Calculated properties

r2SCAN+rVV10 predicts that K$_3$CrS$_4$ (Fmm2) has an E$_{form}$ of -1.1 eV per atom.
DFT (r2SCAN) gives RbLaTiO$_4$ (P4/nmm) a ρ$_{calc}$ of 5.38 g/cm³, a ΔE vs. competing phases of -11 meV atom⁻¹ and an E$_{coh}$ per atom of 6.19 eV per atom.
r2SCAN+rVV10 predicts that CsFeCu$_3$As$_2$ (Pnma) (remark: the magnetic order is undecided) has a total magnetic moment per atom of 0.0 μB per atom.
r2SCAN+rVV10 gives CsInSn$_2$Te$_6$ (P1) an average volume per atom of 39 Å³ per atom.
r2SCAN+rVV10 gives BaNi$_3$Zn$_5$ (Cmcm) a total magnetic moment per atom of 0.0 μB per atom.
r2SCAN+rVV10 gives Na$_3$InCl$_6$ (P6$_3$/mcm) a total magnetic moment per atom of 0.0 μB per atom.
r2SCAN+rVV10 predicts that PdCl$_3$ (palladium trichloride) (R$\bar{3}$c) has an average volume per atom of 21 Å³ per atom.
PBEsol, harmonic predicts that NaLaS$_2$ (sodium lanthanum sulfide) (P$\bar{3}$m1) has a softest optical mode frequency at q = 0 in GGA-PBEsol (negative if unstable) of 21 cm⁻¹, an ω$_{max}$(Γ) (PBEsol, no NAC) of 277 cm⁻¹, a lowest phonon frequency at cell-doubling q-points (PBEsol, negative if imaginary) of 13 cm⁻¹, a largest imaginary phonon frequency from PBEsol (shown as negative, 0 if none) of 0 cm⁻¹, an ω$_{max}$ (PBEsol phonons) of 294 cm⁻¹ and a PBEsol mean phonon frequency ⟨ω⟩ of 159 cm⁻¹.
Experimentally, Tb2CuGe4O12 (P-1) has a volume of 13.33 Å³/atom (diffraction). DFT-PBE gives Tb$_2$CuGe$_4$O$_{12}$ (P$\bar{1}$) an average volume per atom of 14 Å³ per atom.
DFT (r2SCAN) gives NaAgO$_2$ (C2/m) an average volume per atom of 13 Å³ per atom.
r2SCANh predicts that FeCl$_3$ (ferric chloride) (R$\bar{3}$c) has a calculated band gap of 2.3 eV.
DFT (r2SCAN) gives Hf9Os3IrSi (P63/mmc) a ρ$_{calc}$ of 14.96 g/cm³, an E$_{coh}$ per atom of 7.27 eV per atom and a D(E$_F$) of 0.523 per eV per atom.